According to r2SCAN, Ac2Co15Br2 (P-3) (remark: the magnetic order is undecided) has a largest atomic moment of 2.00 μB, a magnetisation of 0.96 T, a size of the spin polarisation at Fermi level of 34 % and a lead of parallel spins over the best other order of 0.0 meV per magnetic atom.

At the r2SCAN level, Th2CBr (P63/mmc) (remark: the crystal is unstable) shows an energy given off on taking up solid Mg of 0.17 eV per atom.

At the r2SCAN level, cubic perovskite strontium chromite shows a formation energy of -2.68 eV per atom.

According to r2SCAN, Fe5Co4Rh (P4/mmm) has a formation energy of -0.21 eV per atom.

According to PBE, Li2HfO3 (lithium hafnate) (C2/c) has a volume of 10.2 Å³ per atom.

At the r2SCAN level, Mn4AsP3 (P-6m2) shows a magnetic moment of 0.00 μB per atom.

At the r2SCAN level, Mn4Co7Si4 (P-43m) shows a magnetic moment of 1.23 μB per atom.

At the r2SCAN level, NdCr2AsO (I41/amd) shows a density of 6.51 g/cm³, an energy above competing phases of 82 meV/atom and a states at Fermi level of 0.17 per eV per atom.

Experiment gives MnAs (phase not stated) a saturation moment per atom of 1.7 μB (saturation moment at 0 K). According to r2SCAN, zincblende manganese arsenide has a magnetic moment of 2.00 μB per atom.

At the r2SCAN level, LaFeCrO6 (P312) shows a magnetic moment of 0.11 μB per atom.

At the r2SCAN level, BaSrAlO2(BO3) (P4bm) shows a volume of 12.5 Å³ per atom.

At the r²SCAN+U level, Cr3WO6 (R-3) shows a largest atomic moment of 2.60 μB and a magnetisation of 1.34 T.

According to r²SCAN+rVV10, YMnAsO (P4/nmm) has a largest atomic moment of 3.93 μB, a magnetisation of 0.00 T and a lead of parallel spins over the best other order of -447 meV per magnetic atom.

According to r2SCAN, Nd2Cr9O10 (P-42m) has a volume of 12.6 Å³ per atom.

According to r2SCAN, Mn4Ir2TlTe2 (I4/mmm) has a density of 9.16 g/cm³, a cohesive energy of 4.18 eV/atom and a states at Fermi level of 0.311 per eV per atom.

In the lab, CsMnCl3 (R-3m) shows a density of 3.48 g/cm³ (CsMnCl3 I (rhombohedral, 9-layer), immersion). At the r²SCAN+U level, CsMnCl3 (cesium manganese trichloride) (R-3m) shows a density of 3.43 g/cm³ and an energy above competing phases of -23 meV/atom.

At the r2SCAN level, Mn3Ni4Ga (P4/mmm) shows a magnetic moment of 1.79 μB per atom.

Experimentally, Co2FeAl (Fm-3m) has a saturation moment per atom of 1.24 μB (Heusler). According to r2SCAN, L21 Co2FeAl has a magnetic moment of 1.25 μB per atom.

At the r²SCAN+U level, NaLiFe2O4 (I-4) shows a magnetic moment of 0.00 μB per atom.

At the r2SCAN level, CaZn(CO3)2 (I-42d) shows a formation energy of -1.95 eV per atom.

According to r2SCAN, CaZnOSe (P6_3mc) has a formation energy of -2.01 eV per atom.

Experiment gives YZnAsO (P4/nmm) a band gap of 1.9 eV (optical). At the HSE06 level, YZnAsO (R-3m) shows a calculated band gap of 1.50 eV.

At the r2SCAN level, Zn2NiCo2Se5 (P-4m2) shows a density of 5.48 g/cm³, an energy above competing phases of 38 meV/atom, a cohesive energy of 3.47 eV/atom and a states at Fermi level of 0.21 per eV per atom.

According to r2SCAN, NaMn2GaO4 (I-42m) has a formation energy of -1.95 eV per atom.